Calculated properties

Crystal  Symmetry  Theory  Volume per atom [Å^3/atom]  measured
Ti₂MoSbTe₆  P3̄m1, no. 164  DFT (LDA)  24.8  -
TiMo2C2  Pnma  DFT (PBEsol)  11.3  -
VFeCoBe  R3̄m, no. 166  DFT (r2SCAN)  10.0  -
TaMoTcTe₆  P1, no. 1  r2SCAN+rVV10  26.1  -
Rb₂NiF₄  I4/mmm, no. 139  r2SCAN+rVV10  16.0  -
KSn2I5  I4/mcm  r2SCAN+rVV10  37.7  -
scheelite-type terbium arsenate  -  DFT (PBE)  12.1  TbAsO4 (I41/amd): volume 13.33 Å³/atom (diffraction)
KLuGeS₄  P2₁, no. 4  DFT (r2SCAN)  25.0  -